Calculated properties

Q: What does r²SCAN give for ZrMoN2 (P-6m2)?
A: The lattice constant a is 3.639 Å and the lattice constant c is 4.470 Å.

Task: estimate the r²SCAN result for trigonal ZrTaNb4N6 (#156).
Answer: lattice constant a 2.994 Å and lattice constant c 16.76 Å

Task: estimate the r²SCAN result for Ni_{Cu} in NiAs-type SnCu (#194) (1 in every 16 substituted).
Answer: lattice constant a 4.118 Å, lattice constant c 5.038 Å, mean distance from the doped site to its 8 nearest neighbours 2.605 Å and change in volume per atom -0.686 %

Q: What does r²SCAN give for monoclinic Ti10VSb5 (#5)?
A: The lattice constant a is 11.74 Å, the lattice constant b is 10.49 Å and the lattice constant c is 5.283 Å.

Q: What does r²SCAN give for Sb_{Bi} in half-Heusler ScNiBi (1 in every 8 substituted)?
A: The lattice constant a is 6.193 Å, the mean distance from the doped site to its 4 nearest neighbours is 2.629 Å and the change in volume per atom is -0.804 %.

Task: estimate the PBEsol result for a (11-20) film of CTa2 (ca. 8 Å thick).
Answer: lattice constant a 4.924 Å, lattice constant b 5.365 Å, mean distance to the nearest neighbour 2.119 Å and height between the outermost atoms 6.081 Å

Q: What does r²SCAN give for orthorhombic CuIrGeS4 (#74)?
A: The lattice constant a is 6.987 Å, the lattice constant b is 7.112 Å and the lattice constant c is 9.808 Å.

Task: estimate the r²SCAN result for S_{Sb} (8-fold site) in monoclinic BaSnZnSb2 (#9) (1 in every 12 substituted).
Answer: lattice constant a 4.781 Å, lattice constant b 17.74 Å, lattice constant c 7.434 Å, mean distance from the doped site to its 8 nearest neighbours 3.214 Å and change in volume per atom -0.790 %

Q: What does r²SCAN give for Cl_{F} (6-fold site) in tetragonal Cs2NaAuF6 (#139) (1 in every 18 substituted)?
A: The lattice constant a is 6.123 Å, the lattice constant c is 10.07 Å, the mean distance from the doped site to its nearest neighbour is 2.219 Å and the change in volume per atom is 3.909 %.

Q: What does r²SCAN give for cubic MgZrRhIn (#216)?
A: The lattice constant a is 6.599 Å.

Q: What does r²SCAN give for tetragonal Ti3Ni (#123)?
A: The lattice constant a is 2.983 Å, the lattice constant c is 6.794 Å, the density is 5.558 g/cm³, the mean distance to the nearest neighbour is 2.655 Å and the mean distance from Ni to its 12 nearest neighbours is 2.726 Å.

Task: estimate the r²SCAN result for Ti substituting for V in CaV2O4 (Cmcm) (1 in 12).
Answer: lattice constant a 3.055 Å, lattice constant b 9.635 Å, lattice constant c 9.953 Å, mean distance from the doped site to its 6 nearest neighbours 2.000 Å and change in volume per atom -0.705 %

Experimentally, Ag2V3S6Te (P-62m) has a = 5.535, c = 8.025 Å (293 K, X-ray diffraction).
Q: What does r²SCAN give for Ag2V3S6Te (P-62m)?
A: The lattice constant a is 5.527 Å and the lattice constant c is 8.050 Å.

Task: estimate the r²SCAN result for tetragonal W2Mo5 (#139).
Answer: lattice constant a 3.156 Å and lattice constant c 22.09 Å

Q: What does r²SCAN give for Fe_{V} in tetragonal VPt9Pd2 (#123) (1 in every 4 substituted) (remark: doubtful)?
A: The lattice constant a is 3.910 Å and the lattice constant c is 11.77 Å.

Q: What does r²SCAN give for In_{Bi} in hexagonal Zr2BiAs (#194) (1 in every 8 substituted)?
A: The lattice constant a is 3.944 Å, the lattice constant c is 13.70 Å, the mean distance from the doped site to its 6 nearest neighbours is 3.037 Å and the change in volume per atom is -0.277 %.

Q: What does r²SCAN give for Pd_{Pt} (4-fold site) in rhombohedral YPt4Ga2Al (#166) (1 in every 16 substituted)?
A: The lattice constant a is 4.267 Å, the lattice constant c is 25.66 Å, the mean distance from the doped site to its 4 nearest neighbours is 2.480 Å and the change in volume per atom is -0.102 %.

Q: What does r²SCAN give for Sn_{Ga} (site 2 of 2) in TiAl3-type HfGa3 (1 in every 27 substituted)?
A: The lattice constant a is 3.870 Å, the lattice constant c is 9.069 Å, the mean distance from the doped site to its 12 nearest neighbours is 2.970 Å and the change in volume per atom is 1.169 %.

Task: estimate the HSE06 result for Sn_{Zr} in ferroelectric orthorhombic zirconia (1 in every 8 substituted).
Answer: lattice constant a 5.310 Å, lattice constant b 5.049 Å, lattice constant c 5.092 Å, mean distance from the doped site to its 7 nearest neighbours 2.165 Å and change in volume per atom 0.767 %

Q: What does PBEsol give for Mn_{Pt} in B20 PtAl (12.5% Mn-doped)?
A: The lattice constant a is 4.871 Å, the mean distance from the doped site to its 7 nearest neighbours is 2.660 Å and the change in volume per atom is 0.138 %.

Task: estimate the r²SCAN result for trigonal Sc3IrGa5 (#157).
Answer: lattice constant a 6.635 Å and lattice constant c 4.098 Å

As measured, AuSn4 (Ccce) has a = 6.516 Å (298 K, Bond X-ray diffractometry, on the paper's own axes). As measured, AuSn4 (Aea2) has a density of 8.931 g/cm³ (297.8 K, specific gravity of alloy at this composition).
Q: What does r²SCAN give for η-AuSn4 (Ccce)?
A: The lattice constant a is 6.588 Å, the lattice constant b is 11.91 Å, the lattice constant c is 6.488 Å, the density is 8.764 g/cm³, the mean distance to the nearest neighbour is 2.893 Å and the shortest distance between two atoms is 2.893 Å.

Q: What does r²SCAN give for tetragonal Cs2PdH2 (#139)?
A: The lattice constant a is 4.496 Å and the lattice constant c is 13.36 Å.

Task: estimate the r2SCAN+D3(BJ) result for Ge_{Sb} in rhombohedral BiSbAs2 (#160) (1 in every 7 substituted).
Answer: lattice constant a 3.982 Å, lattice constant c 24.02 Å, mean distance from the doped site to its 3 nearest neighbours 2.576 Å and change in volume per atom -2.097 %